DFT results

formula  symmetry  case  method  remark  result  experiment
InGaNAs  R3m  -1% biaxial strain in the (0001) plane  MACE-MPA-0 (machine-learned potential)  -  elastic strain energy 1.392 meV per atom; mean in-plane stress σ_∥ (positive = tensile) -1.143 GPa  -
AlAgSiS4  I-4  +1% equibiaxial strain in (001), other strain components zero  DFT-HSE06  -  theoretical direct band gap 4.299 eV  -
GaInSSe  P63mc  -  sX-LDA  -  theoretical direct band gap 1.120 eV  -
magnesium mercury sulfide (MgHgS2)  R-3m  at p = 4 GPa  GW (G0W0 from r2SCAN)  -  theoretical VBM–CBM gap 2.67 eV  -
Pt6SiGe  I-42m  -  MACE-MPA-0 (machine-learned potential)  -  minimum optical phonon frequency ω_min at the Γ point (imaginary modes negative) -53.37 cm⁻¹  -
NbVMo2  P4/mmm  -  DFT-r2SCAN  -  density of states within about 0.2 eV of the Fermi energy 0.663 states/eV per atom; mean magnitude of the group velocity on the Fermi surface 6.817 10⁵ m/s; isotropically averaged Drude plasma energy 7.951 eV; intraband plasma energy for polarisation parallel to the basal plane 7.913 eV; c-axis unscreened plasma energy 8.025 eV; direction-averaged resistivity scaling figure of merit (ρ_0λ) 6.397 10⁻¹⁶ Ω m²  -
In2PSb  Cm  -  DFT-PBEsol  -  G_H 25.14 GPa; VRH Young's modulus 65.03 GPa; maximum zone-centre vibrational frequency of the computational cell 308.1 cm⁻¹; ν_VRH 0.294; calculated Vickers hardness (empirical relation) 3.795 GPa; longitudinal wave velocity of the polycrystalline aggregate 4.011 km/s  -
niobium silicide (NbSi)  Pnma  -  OFR2  doubtful: it includes the strain energy of another functional's geometry  total energy with respect to the Cmcm structure 16.56 meV per atom  -
Zr-W-Ta compound Zr2WTa3  R-3m  -  DFT-PBEsol  without LO-TO splitting  highest-frequency Γ mode without LO–TO splitting 238 cm⁻¹  -
δ1-MoN  -  -  DFT-PBEsol  -  density of states within about 0.4 eV of the Fermi energy 0.536 states/eV per atom  -
Tl4CdSb4Se  R3m  -  PET-MAD-S 1.6 (machine-learned potential)  without LO-TO splitting  highest-frequency Γ mode without LO–TO splitting 166 cm⁻¹  -
Zn2SeTe  P3m1  -  DFT-PBEsol  -  θ_D from the mean sound velocity 241.1 K  -
Mg-Ni-Rh compound Mg4NiRh  Cmmm  ε_biax = -1% in the (010) plane  DFT-PBEsol  without LO-TO splitting  highest-frequency Γ mode without LO–TO splitting 315 cm⁻¹  -
rhodium copper indium boride (Rh2CuInB)  P4/mmm  -  DFT-HSE06  doubtful: it includes the strain energy of another functional's geometry  formation energy per atom -0.45 eV/atom  -
yttrium indium copper oxide (Y3InCu4O8)  R-3m  -  DFT-r2SCAN  -  maximum zone-centre vibrational frequency of the computational cell 673.2 cm⁻¹; E_mix (ref. YCuO2 and InCuO2, both R-3m) 20.35 meV per atom  -
zinc sulfide (ZnS)  R3m  ε_biax = +1.5% in the (0001) plane  DFT-r2SCAN  -  cell volume per atom 20.0 A^3/atom  unstrained ZnS (8-layer polytype, P63mc): volume = 19.71 Å³/atom (diffraction)
rubidium platinum fluoride (Rb2PtF6)  Fm-3m  -  DD-r2SCANH  -  theoretical VBM–CBM gap 8.56 eV  -
GaY2BP4  Pm  -  LAK  doubtful: it includes the strain energy of another functional's geometry  formation energy per atom -0.69 eV/atom  -
Al2InP2As  I-4m2  ε_biax = -4.5% in the (110) plane  MACE-MPA-0 (machine-learned potential)  -  elastic strain energy 29.93 meV per atom; mean in-plane stress σ_∥ (positive = tensile) -4.649 GPa  -
TlInZnSiTe4  I222  +1% uniaxial strain along [100]  SevenNet-l3i5 (machine-learned potential)  -  cell volume per atom 32.4 A^3/atom  -
tantalum carbide (Ta3C2)  P4/mbm  -  PET-OMat-S (machine-learned potential)  -  G_H 111.0 GPa; VRH Young's modulus 292.6 GPa; elastic stiffness coefficient c11 430.6 GPa; elastic stiffness coefficient c12 237.9 GPa; elastic stiffness coefficient c13 169.4 GPa; elastic stiffness coefficient c33 403.6 GPa  -
strontium cadmium antimonide (Sr2CdSb2)  Cmc21  -0.5% axial strain in the [001] direction  DFT-PBEsol  -  minimum optical phonon frequency ω_min at the Γ point (imaginary modes negative) 51.00 cm⁻¹  -
LaSc2Ga3  P4/mmm  +0.8% biaxial strain in the (001) plane  DFT-HSE06  without LO-TO splitting  highest-frequency Γ mode without LO–TO splitting 228 cm⁻¹  -
calcium zirconium lead oxide (Ca4Zr3PbO12)  Im-3m  -  DFT-HSE06  -  theoretical direct band gap 4.537 eV; harmonic average of the effective mass of holes over crystal directions 1.257 mₑ  -